Computed values

* RuNiSi4 in P4/mmm, #123, (101) slab, 9.6 Å thick: GGA-PBE density of states within about 0.2 eV of the Fermi energy 0.540 states/eV per atom
* CoRuSi4 in P4/mmm, #123: LDA density of states within about 0.4 eV of the Fermi energy 0.409 states/eV per atom
* r-boron nitride in R3m, #160, two-dimensional crystal, 2-layer stack: LDA (remark: doubtful) IP 6.06 eV
* HfV3O8 in Pmmm, #47: GGA-PBEsol formation energy per atom -2.67 eV/atom
* In2GaP3 in P3m1: PBE0 computed maximum gap around the Fermi energy 2.115 eV, computed HOMO-LUMO gap 2.115 eV
* TaW2N3 in P-6m2, #187: GGA-PBE (remark: without LO-TO splitting) maximum zone-center phonon frequency (no LO-TO splitting) 484 cm⁻¹
* TiHfCN in R3m, #160, (11-20) slab, 9.4 Å thick: GGA-PBEsol E_surf 3.42 J/m²
* 1T-hafnium diselenide in P-3m1, #164: r²SCAN computed Eg^dir 1.683 eV [observed: smallest direct gap 2.02 eV (1T, reflectivity)]